DFT results

With HSE, we obtain for MgSc₂Fe in P4/mmm, No. 123 ((001) plane strained biaxially by +2%, remaining dimensions unchanged) a lowest zone-center optical phonon frequency (negative if imaginary) of 156.2 1/cm.
Calculations on Ag₇Cu₃ in C2/m, No. 12 (under 12 GPa) with GGA-PBEsol yield a density of electronic states g(E) within roughly 0.2 eV on either side of the Fermi level of 0.248 states/eV per atom.
With SCAN, we obtain for LiSeAsS in Cm, No. 8 (ε_biax = +0.5% in the (100) plane) (remark: doubtful) a CBM effective mass of 0.12 m_e.
Calculations on HfPd2In in P4/mmm (-0.8% biaxial strain in the (001) plane) with LDA yield a volume of 17.2 Å³/atom.
With GGA-PBEsol, we obtain for NiAu₄ in Immm, No. 71 (at the lattice parameters of PdAu₄) a calculated electronic band gap of 0.00 eV.
With rVV10, we obtain for C₆H₉N₃Se₂ in P2₁, No. 4 a theoretical density of 1.806 g/cc, an average nearest-neighbor distance of 1.201 Å, a unit cell dimension a of 6.394 Å, a cell parameter along the c axis of 10.48 Å, a β (conventional cell) of 91.44 ° and an average first-shell bond length around the Se site of 1.849 Å.
In experiments on unstrained Ru (P63/mmc), the volume is 13.55 Å³/atom (diffraction). With EAM (force field), we obtain for ruthenium metal in Fm3̄m, No. 225 (ε_biax = -1% in the (111) plane) a volume of 14.1 Å³/atom.
With r²SCAN, we obtain for CrInTe4 in P2/m a calculated electronic band gap of 0.00 eV.
Calculations on CsVCl₆ in R3̄m, No. 166 with HISS (remark: doubtful) yield a directional harmonic mean hole mass ⟨1/m_h*⟩⁻¹ of 1.955 m_e.
With r²SCAN, we obtain for LaFeGa₅ in P4/mmm, No. 123 (remark: not the ground state; doubtful) a density of electronic states g(E) within roughly 0.2 eV on either side of the Fermi level of 0.460 states/eV per atom.
Calculations on Mn₂Cu₉Sb in P4/mmm, No. 123 (under 4.5 GPa) with LDA yield a net spin moment of 0.65 μB per atom.
With r²SCAN, we obtain for La₆As₂SbBi₃ in C2/m, No. 12 (ε_biax = -1% in the (010) plane) a calculated electronic band gap of 0.00 eV.
Measurements on SiPd2 (P-62m) find a density of 9.59 g/cm³. With GGA-PBEsol, we obtain for SiPd₂ in I4/mmm, No. 139 a theoretical density of 9.674 g/cc, an average nearest-neighbor distance of 2.494 Å, a unit cell dimension a of 2.943 Å, a cell parameter along the c axis of 9.552 Å and a mean distance d_avg of the 12 nearest atoms from the Si site of 2.644 Å.
With HSE, we obtain for CrZrN₂ in C2/m, No. 12 (UUD spin structure) a net spin moment of 0.20 μB per atom.
With HSE, we obtain for tungsten bronze K₂LaNb₅O₁₅ ((001) plane strained biaxially by -3.6%, remaining dimensions unchanged) a calculated E_g (direct) of 3.669 eV and a directional harmonic mean hole mass ⟨1/m_h*⟩⁻¹ of 2.190 m_e.
Calculations on Ba3GeO5 in P-43m with HSE yield a volume of 19.1 Å³/atom.